First-principles data

HfSiO4 (hafnium silicate) (R-3m) by PBEsol (remark: doubtful: it includes the strain energy of another functional's geometry) -> formation energy -3.00 eV per atom [expt.: HfSiO4 (hafnon (zircon structure), I41/amd): formation enthalpy -2050.6 kJ/mol (298 K, drop solution calorimetry)]
ZrZn2In (P4/mmm) by MACE-MPA-0 (machine-learned potential) -> shear modulus (Hill average) 60.50 GPa, Young's modulus (Hill average) 150.1 GPa, elastic constant C11 163.0 GPa, elastic constant C12 70.30 GPa, elastic constant C13 63.22 GPa, elastic constant C33 150.0 GPa
Bi2ScAlO6 (R3), fixed Bi2FeAlO6 cell by PBEsol -> calculated band gap 2.87 eV
SiCO4 (C2221), at 5 GPa by PBE -> lattice constant a 6.193 Å, lattice constant b 6.195 Å, lattice constant c 6.115 Å, density 2.947 g/cm³, mean distance to the nearest neighbour 1.430 Å, shortest distance from C to its first shell of neighbours 1.387 Å
Zn4S3Te (Cm), P = 4 GPa by Stillinger-Weber (force field) -> volume 21.2 Å³ per atom
NaBiCl4, sheet by HSE06@PBE -> calculated smallest direct gap 4.024 eV
zinc-blende aluminum phosphide by HSE06 -> calculated smallest direct gap 4.225 eV [expt.: smallest direct gap 3.58 eV (zincblende, 300 K)]
rhombohedral antimony (R-3m), (0001) biaxial strain, ε = +0.75% by PET-MAD-S 1.6 (machine-learned potential) (remark: without LO-TO splitting) -> highest zone-center phonon frequency 158 cm⁻¹ [expt.: unstrained Sb (R-3m): highest zone-centre phonon 155.8 cm⁻¹ (single crystal, 7 K, femtosecond pump-probe reflectivity)]
body-centered cubic rubidium by LDA -> volume 77.8 Å³ per atom [expt.: volume 88.56 Å³/atom (90 K, diffraction)]
Ge5C7 (P3m1) by r2SCAN+SOC -> density of states within about 0.4 eV of the Fermi level 0.138 states/eV per atom
Hf2VSb3 (Cmcm) by PBE -> net magnetic moment 0.00 μB per atom
ScGa2Y3N6 (Cm) by PET-MAD-S 1.6 (machine-learned potential) -> lowest optical phonon at the zone centre (negative if imaginary) 101.6 cm⁻¹
Hf2WMo3N6 (P3m1), P = 1.5 GPa by r2SCAN -> change in volume -0.465 %
21R-silicon carbide, +0.75% strain applied along the [0001] axis by PBE -> mean transverse strain -0.062 %
Ti2ZrMoSi4 (Pm), +1.2% strain applied along the [100] axis by PBE -> density of states within about 0.2 eV of the Fermi level 0.559 states/eV per atom, energy relative to the unstrained cell 1.681 meV/atom, uniaxial stress, positive in tension 2.980 GPa
ZnSnO3 (zinc metastannate) (R3m) by LDA (remark: doubtful: the gap is so narrow that the bands may be crossed or inverted) -> calculated smallest direct gap 0.097 eV [expt.: ZnSnO3 (R-3): optical gap 3.7 eV (at an unstated temperature, by optical absorption)]